Simulation summary

Sb2Se3, I substituting for Se (site 1 of 3) in a sheet, 16.7% I
functional: HSE06
remark: doubtful
ionization potential: 4.6 eV

orthorhombic GePd (010) surface, 3.6 Å thin film
functional: optB88-vdW
computed band gap: 0.0 eV

GeSSe (space group I212121)
functional: r2SCAN+D3(BJ)
remark: doubtful: it includes the strain energy of another functional's geometry
energy of mixing from GeSe2 and GeS2 in the I-42d structure: 4.501 meV/atom

Au2GeNa2Pb (space group Cm)
functional: PBE
bulk modulus: 42 GPa

Ni2PdPtSi2 (11-20) surface (space group P3m1), 5.8 Å thin film
functional: LDA
mean distance to the nearest neighbour: 2.311 Å
distance between the film's outermost nuclei: 3.994 Å
shortest distance between two atoms: 2.212 Å

Cs2O (11-20) surface (space group R-3m), 10.7 Å thin film
functional: r²SCAN
remark: doubtful: it includes the strain energy of another functional's geometry
surface energy: 0.2 J/m2

orthorhombic SiSr2 (space group Pnma)
functional: PBE
lattice constant a: 8.129 Å
lattice constant b: 5.151 Å
lattice constant c: 9.607 Å
density: 3.357 g/cm³
mean distance to the nearest neighbour: 3.208 Å
shortest distance between two atoms: 3.183 Å
lab value: a = 8.13, b = 5.16, c = 9.54 Å (diffraction, on the paper's own axes)

AuIn2Sb2 (001) surface (space group P2/c), 5.7 Å thin film
functional: PBEsol
density of states within about 0.2 eV of the Fermi level: 0.455 states/eV per atom

CaO6PbSnSr (space group Cm)
functional: PBE
volume: 14 Å³/atom

AlBi2O6Sc (space group R3), neutral O vacancy (next to 1 Al), 30-atom supercell, referenced to the pure elements
functional: RPBE
remark: doubtful: it includes the strain energy of another functional's geometry
formation energy: 4.2 eV

Mn (001) surface (space group Fm-3m), 14.0 Å thin film
functional: LDA
remark: doubtful
density of states within about 0.2 eV of the Fermi level: 1.707 states/eV per atom

ordered TiSi0.5Ge0.5 (100) surface (space group C2/m), 6.5 Å thin film
functional: r²SCAN
density of states within about 0.2 eV of the Fermi level: 0.594 states/eV per atom

Mn2As (space group P4/nmm), (100) surface, 3.6 Å film
functional: PBEsol
mean distance to the nearest neighbour: 2.439 Å
distance between the film's outermost nuclei: 2.237 Å
shortest distance between two atoms: 2.416 Å

CCr2Ga MAX phase
functional: PBEsol
lattice constant a: 2.831 Å
lattice constant c: 12.38 Å
lab value: a = 2.88, c = 12.61 Å

ordered Mo0.5W0.5Se2 (space group C2/m), ultrathin sheet, 1L
functional: PBE+D3(BJ)
electron affinity: 3.6 eV

α-quartz O2Si (space group P3121)
functional: MACE-MPA-0+D3(BJ) (machine-learned potential)
volume: 13 Å³/atom
lab value: volume 12.56 Å³/atom (diffraction)